Calculated properties

* CdAuLaCa in F-43m, with the lattice vectors of CaLaAuZn: PET-OMAD-S (machine-learned potential) Hill-averaged shear modulus GH 24.55 GPa, E_VRH 66.09 GPa, C11 91.98 GPa, C12 61.17 GPa, C44 33.56 GPa, Hill-averaged Poisson ratio 0.346
* C28H30O2S2 in P-1, at a pressure of 1.5 GPa: r²SCAN+D4 computed direct band gap 0.807 eV
* Pd2CuSn in Fm-3m: HSE12s computed band-gap energy 0.00 eV
* CaCd2P2 in P-3m1, +2% biaxial strain in the (0001) plane, other dimensions held: PBEsol computed band-gap energy 0.74 eV; vs experimental value: unstrained CaCd2P2 (P-3m1): band gap 1.58 eV (powder, photoluminescence)
* ordered AlP0.75Sb0.25 in P-4m2: BEEF-vdW average electron effective mass 0.31 mₑ
* Sn2CdSe3 in Immm: HSE06 (remark: doubtful: it includes the strain energy of another functional's geometry) formation energy from the elements -0.45 eV atom⁻¹
* C14 Co2Ta, +4.5% strain along [11-20], no Poisson relaxation: PBEsol computed band-gap energy 0.00 eV
* δ-Pd2Al3 in P-3m1, +2.25% shear strain between [0001] and [11-20]: BLYP computed band-gap energy 0.00 eV
* PbCu2BeTe4 in Ama2: r2SCAN (remark: doubtful: it includes the strain energy of another functional's geometry) E − E(I-4 ordering) 10.86 meV atom⁻¹
* CoCu4Al7 in Cmm2, at 16 GPa: MACE-MPA-0 (machine-learned potential) average volume per atom 12.7 Å³ per atom
* AgPt2Mg6 in P-3m1: PBEsol average volume per atom 17.5 Å³ per atom
* LiIn2F6 in P321: SevenNet-l3i5 (machine-learned potential) average volume per atom 14.9 Å³ per atom
* MnCsSb in P4/nmm: HSE06 computed band-gap energy 1.43 eV
* PdRuP in F-43m: AM05 computed band-gap energy 0.00 eV
* Ga2Cu3Pt3 in Pmmm, with the lattice vectors of Ag3Cu3Ga2: optB86b-vdW DOS within ~0.2 eV of EF 0.273 states/eV per atom
* SbBiTe3 in C2/m: r²SCAN+D3(BJ) formation energy from the elements -0.18 eV atom⁻¹
* B20 chromium monosilicide: OFR2 formation energy from the elements -0.21 eV atom⁻¹; vs experimental value: formation enthalpy -53.3 kJ/mol (298 K, Knudsen effusion mass spectrometry)
* In2Si5 in R-3m: PET-OMat-S (machine-learned potential) (remark: without LO-TO splitting) highest optical phonon frequency at Γ 334 cm⁻¹
* HgSr2AsSb in Cmc21, +0.5% (001) biaxial strain: GW (G0W0@r²SCAN) computed band-gap energy 0.42 eV
* SnGaIr2Fe4 in P-4m2: HSE06 magnetization M 1.61 μB/atom
* ordered SnS0.5Se0.5Te in C2, C2 configuration, 50% heteroatomic pairs: B3PW91 (remark: doubtful: it includes the strain energy of another functional's geometry) ΔE relative to the C2 ordered structure (100% unlike pairs) 8.419 meV atom⁻¹
* HfSn2GeO6 in R3: r²SCAN+rVV10 ρ 6.181 g cm⁻³, mean nearest-neighbor separation 1.970 angstrom, lattice parameter a 5.152 angstrom, lattice parameter c 20.49 angstrom, average Ge-site bond length (6 nearest neighbors) 1.907 angstrom
* Cr7Ta in I4/mmm, at a pressure of 6 GPa: r2SCAN average volume per atom 11.9 Å³ per atom
* LuMg2SbO6 in C2/m: PBEsol formation energy from the elements -2.50 eV atom⁻¹
* C2HgN2O2 in Cmce, at 3 GPa: HSE06+D3 lattice parameter a 5.343 angstrom, b-axis lattice constant 10.79 angstrom, lattice parameter c 6.701 angstrom, ρ 4.894 g cm⁻³, mean nearest-neighbor separation 1.300 angstrom, shortest center-to-vertex distance in the Hg coordination polyhedron 2.022 angstrom; vs experimental value: C2HgN2O2 (Cmce) at ambient pressure: density 4.42 g/cm³ (fulminate); C2HgN2O2 (Cmce): a = 5.47, b = 10.376, c = 7.7 Å (295 K, X-ray diffraction, on the paper's own axes)
* AgNi4Sn in F-43m: PBEsol bulk modulus B0 167 GPa
* Pb2GeO4 in I4/mmm: MS0 median of the energy distribution of optical transitions 6.125 eV
* C4H10N2O2 in Pnma, +0.8% biaxial strain in the (100) plane: SevenNet-l3i5+D3(BJ) (machine-learned potential) average volume per atom 9.7 Å³ per atom; vs experimental value: unstrained C4H10N2O2 (Pnma): volume 10.03 Å³/atom (293 K, diffraction)
* C6H10S2 in P21/c, +0.75% (001) biaxial strain: PET-OMAD-S+D3(BJ) (machine-learned potential) energy relative to the unstrained structure 0.067 meV atom⁻¹, mean in-plane stress σ∥ (positive = tensile) 0.125 GPa
* Sn2AgSb in R-3m, -1.5% biaxial (0001) strain at constant perpendicular cell length: LDA DOS within ~0.2 eV of EF 0.403 states/eV per atom, mean Fermi speed 9.949 10⁵ m/s, energy relative to the unstrained structure 5.159 meV atom⁻¹, mean in-plane stress σ∥ (positive = tensile) -2.269 GPa
* CuFeTi2 in P4/mmm: MACE-MPA-0 (machine-learned potential) bulk modulus B0 130 GPa
* LaAu in Pm-3m: AM05 (remark: doubtful: it includes the strain energy of another functional's geometry) formation energy from the elements -0.71 eV atom⁻¹